Bi1 Ni9 O3 Sb2 (space group P-3m1, #164), shear strain of +2.4% between the [0001] and [1-100] directions
functional: DFT (PBEsol)
theoretical band gap: 0.00 eV

Nb3 Os1 (space group P4/mmm, #123)
functional: v2-sregTM
theoretical band gap: 0.00 eV
expt.: Nb3 Os1 (Pm-3n): band gap 0 eV (a metal, no gap)